Calculated properties

Cd2SSe (P-4m2), -1% uniaxial strain along [100] / PBE / energy relative to the unstrained cell 0.483 meV/atom / uniaxial stress, positive in tension -0.465 GPa
monoclinic Al4As5Ga2P (Cm, No. 8) / r2SCAN (remark: doubtful: it includes the strain energy of another functional's geometry) / formation energy -0.58 eV per atom
tetragonal As2Sb2Zn4Zr (P4/mmm, No. 123), biaxially strained by +3% in the (001) plane, cell otherwise fixed / PBEsol / density of states within about 0.2 eV of the Fermi level 0.307 states/eV per atom / mean in-plane stress, positive in tension 3.856 GPa
orthorhombic Cu5NiSn2 (Amm2, No. 38), pressure: 2.5 GPa / PBEsol / lattice constant a 4.234 Å / lattice constant b 5.358 Å / lattice constant c 9.410 Å / density 9.550 g/cm³ / mean distance to the nearest neighbour 2.561 Å / shortest distance from Cu to its first shell of neighbours 2.515 Å
YSc4GaN6 (P4mm), +1% uniaxial strain along [001] / PBEsol / energy relative to the unstrained cell 0.702 meV/atom / uniaxial stress, positive in tension 2.065 GPa
Bi2VAsO8 (I-4) / PBE / volume 13.1 Å³ per atom
OPb, nanosheet, uniaxially strained in-plane by +3%, normal to a shortest lattice vector / HSE06 / ionization energy 5.16 eV
monoclinic PtS4Sn (P2/m, No. 10), +1% (001) biaxial strain / PET-OMAD-S+D3(BJ) (machine-learned potential) / volume 18.8 Å³ per atom
tetragonal SeTeZn2 (P-4m2, No. 115), uniaxially strained by +1% along [110] / Stillinger-Weber (force field) / lowest optical phonon at the zone centre (negative if imaginary) 107.6 cm⁻¹
trigonal BiBrSn (P3m1, No. 156) / LDA / formation energy -0.24 eV per atom
monoclinic Ge3N8Si3 (Pm, No. 6), +1% (010) biaxial strain / PBEsol / volume 11.6 Å³ per atom
tetragonal perovskite O3PbTi, +1.6% (001) biaxial strain / PBE / computed band gap 1.71 eV
trigonal AlAsBN (P3m1, No. 156) / optB88-vdW (remark: doubtful: it includes the strain energy of another functional's geometry) / formation energy -0.35 eV per atom
NiAs-type AlAs, pressure: 4 GPa / PBE / density of states at the Fermi level 0.185 states/eV per atom
cubic GeHf3 (Pm-3n, No. 223) / PET-OMat-S (machine-learned potential) / volume 20.1 Å³ per atom
trigonal CdS4Zn3 (P3m1, No. 156), uniaxially strained by -1.2% along [1-100] / HSE06@PBE / computed smallest direct gap 2.649 eV; vs observed: Cd0.25Zn0.75S (alloy, P63mc): band gap 3.2 eV (film, optical absorption)